Simulation summary

Compound; Space group; System; Functional; Remark; Result; lab value
Cd₂Ge₂PBiAs₂; C2; -; LDA; doubtful: it includes the strain energy of another functional's geometry; ΔHf 0.02 eV/atom; -
AcGaF₆; R-3m; -; PBEsol; -; "shear modulus (VRH average) 41.35 GPa; E_Hill 110.1 GPa; elastic constant C11 163.1 GPa; elastic constant C12 83.00 GPa; elastic constant C13 66.16 GPa"; -
(001) FeCu₈ surface; I4/mmm; 7.1 Å thick layer; vdW-DF2; "not the ground state; doubtful: it includes the strain energy of another functional's geometry"; E_surf 1.00 J m⁻²; -
InGa₃Al₂As₆; P1; Sn substituting for In, substituted fraction x = 1/4; AM05; doubtful: it includes the strain energy of another functional's geometry; ΔE_sub 0.83 eV; -
orthorhombic CsPbCl3; Pnma; -; r2SCAN; -; "mass density 4.400 g/cc; mean nearest-neighbor separation 2.966 Å; lattice parameter a 9.314 Å; b 4.456 Å; unit cell dimension c 16.24 Å; average Cl nearest-neighbor distance 2.859 Å"; density 4.24 g/cm³ (orthorhombic, 298 K), a = 7.899, b = 11.246, c = 7.896 Å (orthorhombic perovskite (GdFeO3-type), 300 K, Pnma setting, powder XRD, on the paper's own axes)
MnBr2; P63mc; sheet, 1 layer; LDA; -; "largest single-site spin moment (m_max) 4.277 μ_B; magnetocrystalline anisotropy per atom (positive favours an easy axis over an easy plane) 0.017 meV atom⁻¹; MAE per unit area of the film (positive for easy axis) 0.062 mJ/m²; orbital magnetic moment of the most magnetic element 0.017 μ_B"; -
(11-20) CaMn₂Sb₂ surface; P-3m1; 4.2 Å thick layer; PBEsol; not the ground state; E_surf 0.69 J m⁻²; -
RuIr; Cm; neutral Ir-on-Ru antisite (site 4 of 5), 30-atom cell; r2SCAN; -; mean density of states in a window of roughly ±0.4 eV centred on EF 0.924 states/eV per atom; -